Computed values

compound, space group, system, experimental value, functional, result
TiSiO4, P321, "point defect Ag_Si, 1 of 6 replaced", -, GGA-PBEsol, lattice constant a 5.322 Å; lattice constant c 9.427 Å; mean distance from the doped site to its 4 nearest neighbours 2.016 Å; change in volume per atom 2.721 %
MoSe2, -, sheet, -, GGA-PBE, lattice constant a 3.318 Å; mean distance to the nearest neighbour 2.541 Å; height between the outermost atoms 3.339 Å; mean distance from Se to its 3 nearest neighbours 2.541 Å
C, -, "point defect F_C in a sheet, 1 of 32 replaced", -, GGA-PBE, lattice constant a 2.492 Å; height between the outermost atoms 0.000 Å; mean distance from the doped site to its 3 nearest neighbours 1.693 Å; change in area per atom 2.107 %
NaInSe2, R-3m, -, "a = 3.972, c = 20.89 Å (powder, X-ray diffraction)", GGA-PBEsol, lattice constant a 3.967 Å; lattice constant c 20.88 Å; density 5.179 g/cm³; mean distance to the nearest neighbour 2.819 Å; shortest distance between two atoms 2.758 Å